First-principles data

Crystal & Space group & Method & Remark & Result & lab value \\
\hline
Sc3Co2NiC3 & Cccm & DFT (r2SCAN) & - & volume 13.0 A^3/atom & - \\
rocksalt silver monochloride & - & a fit to the RPA's screening (on r2SCAN's bands) & - & inverse screening length μ 1.37 Å⁻¹ & - \\
europium(II) fluoride bromide & Pnma & DFT (r2SCAN) & - & volume 22.7 A^3/atom & - \\
ZrPtGe & Pnma & hybrid DFT (HSE06) & - & total magnetic moment per atom 0.00 Bohr magnetons per atom & - \\
CaSc3O5 & Cmcm & DFT-PBE & - & E_f -3.27 eV per atom & - \\
Cs2KAlP2 & Ibam & hybrid DFT (HSE06) & - & calculated energy gap 1.73 eV & - \\
Ta2NiTe3 & P21/m & r2SCAN+rVV10 & - & total magnetic moment per atom 0.00 Bohr magnetons per atom & - \\
YRu3Be2 & P6/mmm & DFT (LDA) & - & E_f -0.15 eV per atom & - \\
ordered Cs0.5Li0.5F & C2/c & hybrid DFT (HSE06) & - & calculated energy gap 8.72 eV & - \\
CsAgCl3 & I4/mcm & DFT (r2SCAN) & - & shear modulus 6 GPa; elastic modulus (E) 15 GPa & - \\
BaEr2NiO5 & Immm & DFT-PBE & 4f moments left out & largest local moment 1.38 μB; magnetization 0.00 T; E(lowest non-FM order) − E(FM) -146 meV per magnetic atom & ordered moment = 7.9 μB (for Er, 4 K, neutron powder diffraction) \\
vanadium(IV) fluoride & P21/c & r2SCANh & - & largest local moment 0.75 μB; magnetization 0.00 T; E(lowest non-FM order) − E(FM) -10 meV per magnetic atom & - \\
RbBe2F5 & P31m & hybrid DFT (HSE06) & - & calculated energy gap 9.17 eV & - \\
manganomanganic oxide & Pbam & r2SCAN+U & - & calculated density 5.29 g/cm^3; signed distance to the hull of all other phases (positive above) 78 meV atom⁻¹ & Mn3O4 (hausmannite, I41/amd): density = 4.7 g/cm³ (printed as specific gravity) \\
RbCoBr3 & P63/mmc & r2SCAN+rVV10 & - & E_f -1.20 eV per atom & - \\
Li2RaSnS4 & I-42m & TASK & - & calculated TASK band gap indirectness (E_dir − E_g) 0.00 eV & - \\
betaII-lithium cobalt orthosilicate & - & DFT (r2SCAN) & - & total magnetic moment per atom 0.00 Bohr magnetons per atom & - \\
KNiBrCl2 & P4/mmm & r2SCAN+rVV10 & - & calculated density 3.58 g/cm^3; signed distance to the hull of all other phases (positive above) 50 meV atom⁻¹; crystal binding energy relative to isolated atoms 3.41 eV per atom & - \\
IrTeBr & P-3m1 & hybrid DFT (HSE06) & - & calculated direct gap E_g^dir 2.14 eV & - \\
BaZnGa & Pmma & DFT (r2SCAN) & - & volume 28.8 A^3/atom & - \\
KFeMoF6 & Cm & r2SCAN+U & - & calculated energy gap 3.38 eV & - \\
CsCaBi & P4/nmm & HSEsol & - & E_f -0.86 eV per atom & - \\
Li2SiAs2 & I-42d & DFT (r2SCAN) & - & calculated energy gap 1.86 eV & - \\
Ba3ThZr2O9 & P321 & DFT (r2SCAN) & - & calculated density 6.67 g/cm^3; signed distance to the hull of all other phases (positive above) 46 meV atom⁻¹; crystal binding energy relative to isolated atoms 6.84 eV per atom & - \\